Q: What does DFT (r2SCAN) give for a (1 1 0)-oriented surface of tetragonal Mo3W4 (I4/mmm) (8.9-Å-thick slab)?
A: The average nearest-neighbour interatomic distance is 2.667 Å, the z_max − z_min of the slab's atomic positions is 6.611 Å and the shortest interatomic distance d_min is 2.653 Å.

In the lab, undoped CaTe (Fm-3m) shows an optical gap of 4.1 eV.
Q: What does revPBE+D3(BJ) give for a neutral fluorine interstitial defect in rock-salt CaTe (cell size N_atoms = 32)?
A: The computed largest gap near E_F is 1.730 eV and the computed E_LUMO − E_HOMO is 0.000 eV.

Task: estimate the BLYP result for a neutral Ge vacancy in Ti2SiGe (P-6m2) (36-atom cell, from the pure elements) (remark: doubtful: it includes the strain energy of another functional's geometry).
Answer: E_form 1.74 eV

Task: estimate the vdW-DF-cx result for a neutral Se-on-Ga antisite (site 3 of 3) in a sheet of AlGa5Se6 (36-atom cell).
Answer: cell spin magnetic moment 1 μ_B and maximum local spin moment 0.453 μ_B

Q: What does LAK give for a (1 0 0)-oriented surface of tetragonal Li3Cl2I (I4/mmm) (11.6-Å-thick slab)?
A: The computed smallest direct gap is 3.674 eV.

Task: estimate the WC result for SnGe (F-43m).
Answer: near-Fermi-level density of states (DOS, window half-width ≈ 0.4 eV) 0.078 states/eV per atom

Task: estimate the vdW-DF-cx result for an atomically thin sheet of monoclinic Mo4STe7 (Pm) (layer count 2).
Answer: near-Fermi-level density of states (DOS, window half-width ≈ 0.2 eV) 0.323 states/eV per atom

Measurements on CuP2 (P21/c) find a formation enthalpy of -29 kcal/mol (298 K).
Q: What does MACE-MPA-0 (machine-learned potential) give for monoclinic CuP2 (P2_1/c)?
A: The formation energy is -0.12 eV atom⁻¹.